Simulation summary

Li16Cu3Ag4AuSb8 [P-4m2] / r2SCAN+rVV10 / shear modulus of elasticity 30 GPa / E 77 GPa
Sc3MgZr4VTc15 [P3m1] / DFT-PBEsol / shear modulus of elasticity 45 GPa / E 125 GPa
Cu3Zn [I4/mmm] / DFT-r2SCAN / shear modulus of elasticity 50 GPa / E 134 GPa
Sc-Au compound ScAu3 [I4/mmm] / DFT-r2SCAN / shear modulus of elasticity 38 GPa / E 104 GPa
AgPbZrNbO6 [R3] / DFT-r2SCAN / shear modulus of elasticity 57 GPa / E 149 GPa
Lu2PdSi3 [Pmma] / DFT-r2SCAN / shear modulus of elasticity 68 GPa / E 170 GPa
Ni3Be2Si2 (nickel beryllium silicide) [R3m] / DFT-r2SCAN / shear modulus of elasticity 99 GPa / E 251 GPa
As [Cmce] / r2SCAN+D4 / shear modulus of elasticity 17 GPa / E 44 GPa [experiment: As (R-3m): Young's modulus 75.8 GPa]
rock-salt CdS [Fm-3m] / DFT-r2SCAN / shear modulus of elasticity 39 GPa / E 100 GPa [experiment: CdS (hexagonal, P63mc): shear modulus 15 GPa (293 K, polycrystal average from single-crystal data), Young's modulus 42 GPa (polycrystal, 293 K)]
Rb2Ba3Ta2W2O15 [P-3m1] / DFT-r2SCAN / shear modulus of elasticity 46 GPa / E 117 GPa
ordered Ag2Mg0.5Cd0.5GeTe4 [P-4] / DFT-r2SCAN / shear modulus of elasticity 14 GPa / E 38 GPa
ZnMn3O7 (zinc manganese oxide) [R-3] / DFT-r2SCAN / shear modulus of elasticity 51 GPa / E 134 GPa
HfZr2Pd [Cmcm] / DFT-r2SCAN / shear modulus of elasticity 36 GPa / E 97 GPa
spinel CdIn2S4 / DFT-r2SCAN / shear modulus of elasticity 24 GPa / E 66 GPa
BaOs2B2 (barium osmium boride) [I4/mmm] / DFT-r2SCAN / shear modulus of elasticity 38 GPa / E 101 GPa
Cd4In6Sb12Te [I-43m] / DFT-r2SCAN / shear modulus of elasticity 17 GPa / E 44 GPa
ZnAlBiTe (zinc aluminum bismuth telluride) [R3m] / r2SCAN+rVV10 / shear modulus of elasticity 25 GPa / E 65 GPa
ordered Hf0.5Zr1.5O3S [Pcca] / DFT-r2SCAN / shear modulus of elasticity 90 GPa / E 233 GPa
LaIr4Sn2GeSb9 [P1] / r2SCAN+rVV10 / shear modulus of elasticity 68 GPa / E 169 GPa
NaBiFeNbO6 [R3] / r2SCAN+U / shear modulus of elasticity 57 GPa / E 144 GPa
C49 HfSi2 [Cmcm] / r2SCAN+D4 / shear modulus of elasticity 105 GPa / E 251 GPa
Li2Zr2N3 [R-3m] / DFT-r2SCAN / shear modulus of elasticity 135 GPa / E 319 GPa
Bi2S3 (bismuth sulfide) [R-3m] / r2SCAN+rVV10 / shear modulus of elasticity 21 GPa / E 53 GPa [experiment: Bi2S3 (Pnma): Young's modulus 41.5 GPa]
BeZn8As6 (beryllium zinc arsenide) [P-1] / DFT-r2SCAN / shear modulus of elasticity 33 GPa / E 84 GPa